Calculated properties

Crystal & Space group & Case & observed & Method & Remark & Result \\
\hline
HfAuAl & P-62m & (10-10) surface, 17.5 Å film & - & PBEsol & - & density of states N(E) averaged over approximately E$_{F}$ ± 0.2 eV 0.551 states/eV per atom \\
Si$_{4}$CGe$_{3}$ & Pmm2, No. 25 & neutral Ge vacancy (site 1 of 2), periodic cell with 32 atoms & - & MS0 & - & calculated maximum bandgap in the neighbourhood of the Fermi energy 0.238 eV; calculated energy gap between occupied and unoccupied states 0.238 eV \\
intermetallic Ta$_{3}$WMo$_{8}$ & P1, No. 1 & neutral Ta vacancy (site 1 of 3), 24-atom simulation cell, with respect to the elemental phases & - & HSE06 & doubtful: it includes the strain energy of another functional's geometry & formation enthalpy 5.07 eV \\
Rh2CoSb & I4/mmm & - & ordered moment = 1.95 μB (single crystal, for Co, 25 K, XMCD sum rules) & PBEsol & - & density of states N(E) averaged over approximately E$_{F}$ ± 0.2 eV 0.557 states/eV per atom; mean carrier speed at the Fermi energy 3.774 10⁵ m/s; spin polarization near E$_{F}$ -24.93 %; maximum atom-resolved spin moment 1.597 Bohr magnetons \\